Calculated properties

crystal; symmetry; case; functional; remark; result; experimental value
Mg3La3RuPd2; P-62m; -; r2SCAN+rVV10; -; electronic DOS in a window of about ±0.2 eV centered on the Fermi energy 0.665 states/eV per atom; -
Ca2SeF2; P-3m1; -; r²SCAN; -; low-frequency dielectric constant 9; -
NiCO3; R-3c; +2% uniaxial strain along [1-100], other dimensions held; r²SCAN; not the ground state; net magnetization 0.4 μ_B/atom; -
SnGa4S7; Pc; -1% biaxial strain in the (001) plane; HSE; -; calculated minimum direct energy gap 3.657 eV; unstrained SnGa4S7 (Pc): band gap 3.1 eV